Crystal, Symmetry, System, Theory, Remark, Result, experiment
Ta2TiCN2, Cm, -, SCAN, doubtful: it includes the strain energy of another functional's geometry, enthalpy of formation -1.03 eV/atom, -
Hf4S7Se, R3m, -, MACE-MPA-0 (machine-learned potential), without LO-TO splitting, highest Γ-point phonon frequency 324 1/cm, -
PtPdAuCd, P2/m, +1.5% biaxial strain in the (001) plane, PET-OMat-S (machine-learned potential), -, energy difference ΔE with respect to the unstrained lattice 4.785 meV atom⁻¹; average in-plane stress (σxx + σyy)/2 (tensile > 0) 2.897 GPa, -
BaSnHf2O6, Pmm2, "+1.6% biaxial strain in the (001) plane, other dimensions held", MACE-MPA-0 (machine-learned potential), -, energy difference ΔE with respect to the unstrained lattice 8.089 meV atom⁻¹; average in-plane stress (σxx + σyy)/2 (tensile > 0) 5.258 GPa, -
Zn2SSe, P3m1, +2% biaxial strain in the (0001) plane, Stillinger-Weber (force field), -, average volume per atom 21.9 Å3/atom, -
rosiaite-type PbSb2O6, -, +1.6% biaxial strain in the (10-10) plane, PBEsol, -, harmonic mean of the directional hole effective masses 0.678 m_0; energy difference ΔE with respect to the unstrained lattice 3.578 meV atom⁻¹; average in-plane stress (σxx + σyy)/2 (tensile > 0) 2.437 GPa, -
W3MoS2Se6, Pm, +1.5% uniaxial strain along [010], LDA, -, computed bandgap energy 0.75 eV, -
IrPdNi2Si4, Pm, -, PBEsol, -, DOS within ~0.2 eV of EF 0.246 states/eV per atom, -
LuGaAl2O6, R3, -, MACE-MPA-0+D3(BJ) (machine-learned potential), -, enthalpy of formation -3.08 eV/atom, -
CoAu3Cu2Sn6, P-3m1, -, PBEsol, -, enthalpy of formation -0.13 eV/atom, -
HoPtBi, P42/mmc, -, SevenNet-0 (machine-learned potential), -, wavenumber of the lowest-lying optical phonon at the Brillouin zone centre (negative if imaginary) 53.74 1/cm, -
Fe7Co, Immm, -0.5% biaxial strain in the (001) plane, PBEsol, -, longest Fe bond length in the first coordination shell 2.436 Å; perpendicular strain ε⊥ along the (001) normal 0.380 %, -
CsCl-type PdLi, -, -, PET-OMAD-S (machine-learned potential), -, average volume per atom 12.7 Å3/atom, volume 13.31 Å³/atom (diffraction)
Sc2AgCuCl8, P-4, +1.5% biaxial strain in the (110) plane, SevenNet-l3i5 (machine-learned potential), -, average volume per atom 30.7 Å3/atom, -
CuAl2-type FeSn2, -, spins alternating (110) planes, WC, -, DOS within ~0.4 eV of EF 0.528 states/eV per atom; max. atomic spin moment ms 1.605 μ_B, "FeSn2 (C16 (CuAl2 type), I4/mcm): ordered moment 1.64 μB (for Fe, 5 K)"
Fe2Ni, I4/mmm, at 4.5 GPa, PBEsol, -, magnetization M 1.75 μ_B/atom, -
MgCdZn2O4, Amm2, -0.75% uniaxial strain along [010], PBE, -, harmonic mean of the directional hole effective masses 0.531 m_0; energy difference ΔE with respect to the unstrained lattice 0.272 meV atom⁻¹; σ_uniaxial (tensile > 0) -0.708 GPa, -
ThRu2Ge2, I4/mmm, -, PET-OMat-S (machine-learned potential), -, wavenumber of the lowest-lying optical phonon at the Brillouin zone centre (negative if imaginary) 81.40 1/cm, -
BaSrScNbO6, P4/nmm, -1.2% uniaxial strain along [110], PBE, -, lattice parameter a 5.789 Å; cell length c 8.322 Å; mass density 5.463 g/cm3; avg. NN distance rNN 2.161 Å; shortest Ba–neighbor distance in the first coordination shell 2.828 Å; longest Ba bond length in the first coordination shell 3.011 Å, -
ZnNiTi2O6, R3, -, PBE, -, mass density 5.019 g/cm3; avg. NN distance rNN 1.918 Å; lattice parameter a 5.095 Å; cell length c 13.94 Å; mean Zn-site bond distance (CN = 6) 2.146 Å, -
Ti2Ag, I4/mmm, "+3% uniaxial strain along [110], other dimensions held", LDA, -, DOS within ~0.2 eV of EF 0.712 states/eV per atom; Fermi velocity averaged over the Fermi surface 3.341 10⁵ m/s; energy difference ΔE with respect to the unstrained lattice 7.124 meV atom⁻¹; σ_uniaxial (tensile > 0) 4.689 GPa, -
cubic BaZrO3, Pm-3m, -, PBE, doubtful, total (electronic + ionic) dielectric constant 67.9, "static permittivity 43 (perovskite, 298 K)"
CdHgZnSe3, Imm2, -, PBEsol, -, enthalpy of formation -0.47 eV/atom, -
Hf2ZrS6, R-3, +2.25% biaxial strain in the (0001) plane, PET-OMat-S+D3(BJ) (machine-learned potential), -, energy difference ΔE with respect to the unstrained lattice 10.82 meV atom⁻¹; average in-plane stress (σxx + σyy)/2 (tensile > 0) 3.467 GPa, -
Nb2WMoS8, Cm, -, PBE+D3(BJ), -, lattice parameter a 24.45 Å; cell parameter along the b axis 3.232 Å; cell length c 5.602 Å; mass density 5.562 g/cm3; avg. NN distance rNN 2.417 Å; lattice parameter β (conventional cell) 103.1 degrees, -
HfZrTi4N6, C2/m, -, SevenNet-0 (machine-learned potential), -, compression modulus 264 GPa, -
GaGe2SbS5, -, freestanding sheet, PBE, doubtful, ionization energy 5.66 eV, -
HfNiSn, F-43m, on the lattice of HfPdSn, LDA, -, wavenumber of the lowest-lying optical phonon at the Brillouin zone centre (negative if imaginary) 141.7 1/cm, -
CoGe2, Cmce, -, RPBE, -, average volume per atom 15.0 Å3/atom, -
HfZr3C3N, R3m, -, PBEsol, -, lattice parameter a 3.276 Å; cell length c 32.04 Å; mass density 8.403 g/cm3; avg. NN distance rNN 2.288 Å; shortest N–neighbor distance in the first coordination shell 2.312 Å; longest N bond length in the first coordination shell 2.342 Å, -
Sb7GaAs8, Pm, -, PBE+D4, -, average volume per atom 24.6 Å3/atom, -
Ge2STe, R3m, +1.5% biaxial strain in the (10-10) plane, PBE, -, energy difference ΔE with respect to the unstrained lattice 1.892 meV atom⁻¹; average in-plane stress (σxx + σyy)/2 (tensile > 0) 0.812 GPa, -